Computed values

R8 Si (R-3) | LDA (remark: without LO-TO splitting) | highest zone-center phonon: 488 cm-1 [experiment: Si (diamond, Fd-3m): highest zone-centre phonon = 519.5 cm⁻¹ (Raman)]
In₃GaSe₄ (I-42m) | r2SCAN (remark: without LO-TO splitting) | highest zone-center phonon: 254 cm-1
trigonal Te, (0001) biaxial strain, ε = -1% | PBE (remark: without LO-TO splitting) | highest zone-center phonon: 128 cm-1 [experiment: unstrained Te (P3121): highest zone-centre phonon = 141.2 cm⁻¹ (powder, Raman)]
orthorhombic GeS (Pnma) | rev-vdW-DF2 | energy relative to the rocksalt structure: -42.14 meV/atom
BaSrHfTiO6 (F-43m) | PBEsol+U | calculated band gap: 2.63 eV
Ge₃SiC₂ (P3m1) | rVV10 | volume: 16.1 Å³/atom
Ca3Ag3SbPAs (P-6), -0.5% biaxial strain in the (0001) plane | SevenNet-0 (machine-learned potential) | energy relative to the unstrained cell: 0.261 meV/atom | mean in-plane stress, positive in tension: -0.374 GPa
ReBiO₄ (Cmcm), uniaxially strained by -3% along [001] | PET-MAD-S 1.6 (machine-learned potential) | energy relative to the unstrained cell: 7.036 meV/atom | uniaxial stress, positive in tension: -5.792 GPa
HfWO₄ (P4/mmm) | PBE | volume: 10.5 Å³/atom
FeNiSi₂O₆ (R-3), (0001) biaxial strain, ε = -1% | MACE-MPA-0 (machine-learned potential) | energy relative to the unstrained cell: 1.964 meV/atom | mean in-plane stress, positive in tension: -2.899 GPa
CaCu₂Si₂ (I4/mmm), at 6 GPa | LDA (remark: without LO-TO splitting) | highest zone-center phonon: 458 cm-1
VMoN₂ (P-6m2), (0001) biaxial strain, ε = -1% | PBEsol (remark: without LO-TO splitting) | highest zone-center phonon: 662 cm-1
wurtzite InP (P63mc) | GFN1-xTB (tight binding) | volume: 26.7 Å³/atom [experiment: InP (F-43m): volume = 25.41 Å³/atom (diffraction)]
InF₃ (R-3c) | r2SCAN (remark: doubtful) | hole mass (harmonic mean over directions): 3.030 m_e
In₂GaAlAs₄ (R3m) | GFN1-xTB (tight binding) | volume: 24.6 Å³/atom
TlGaS₂, 2D sheet, biaxially strained in plane by +2% | PBEsol (remark: without LO-TO splitting) | highest zone-center phonon: 296 cm-1